DFT results

At the PET-OMat-S (machine-learned potential) level, GeSn2N4 (space group P21/m, No. 11) (+1% biaxial strain parallel to (001)) shows an energy difference ΔE with respect to the unstrained lattice of 1.833 meV per atom and a mean in-plane normal stress in the tension-positive convention of 1.898 GPa. At the PBE0@PBE level, lanthanum tantalate (LaTaO4) (space group P-4m2, No. 115) shows a calculated E_g (direct) of 5.098 eV. Measurements on Nb (Im-3m) find a volume of 18.56 Å³/atom (diffraction). At the TPSS level, face-centered cubic niobium metal shows a V/N of 18.5 Å³/atom. According to DFT (PBEsol), ZrWTe8 (space group P422, No. 89) has a density of states N(E) averaged over approximately E_F ± 0.2 eV of 0.280 states/eV per atom. When TlSe (I4/mcm) is measured, the formation enthalpy is -61.3 kJ/mol (298 K). At the PET-OMat-S (machine-learned potential) level, thallium monoselenide (TlSe) (space group Pm-3m, No. 221) shows an E_form of -0.08 eV per atom. At the MACE-MPA-0 (machine-learned potential) level, Ag2Ni3 (space group R-3m) shows a V/N of 13.8 Å³/atom. According to DFT (PBE), TiBiRu2O6 (space group R3, No. 146) has a density of states N(E) averaged over approximately E_F ± 0.2 eV of 0.703 states/eV per atom. At the DFT (PBE) level, ScSb (space group Fm-3m) (on the lattice of ScBi) shows a c44 of 23.59 GPa. According to DFT (PBE), CrFeTe2 (space group P-3m1, No. 164) (remark: doubtful: it includes the strain energy of another functional's geometry) has an E_form of 0.06 eV per atom. According to PBE+U, Tb2EuPd3 (space group Pnma, No. 62) has a V/N of 23.9 Å³/atom. As measured, BiF3 (Pnma) has a formation enthalpy of -899.6 kJ/mol (solution calorimetry). According to DFT-LDA, beta-bismuth fluoride has an E_form of -2.50 eV per atom. At the DFT (PBE) level, SrAg2ZrS4 (space group Cmm2) shows a Voigt–Reuss–Hill shear modulus of 19.95 GPa and a VRH Young's modulus of 51.66 GPa. At the DFT (PBEsol) level, ZrHf3O8 (space group Pmmm) shows a crystallographic density D_x of 8.336 g/cm³, a ⟨d_NN⟩ of 2.085 angstrom, a cell parameter a of 3.220 angstrom, a cell parameter along the b axis of 6.830 angstrom, a lattice parameter c of 6.836 angstrom and an average distance from the Hf site to its 6 nearest neighbors of 2.086 angstrom. According to PW91, Sc2InGaO6 (space group P-3m1, No. 164) has a calculated energy gap of 2.01 eV. According to WC, B2 LiHg has a density of states N(E) averaged over approximately E_F ± 0.2 eV of 0.313 states/eV per atom and an avg. Fermi velocity v_F of 11.63 10⁵ m/s. According to MACE-MPA-0 (machine-learned potential), Cs2AuYI6 (space group P4/mmm, No. 123) (remark: without LO-TO splitting) has a highest-frequency Γ mode without LO–TO splitting of 166 cm^-1.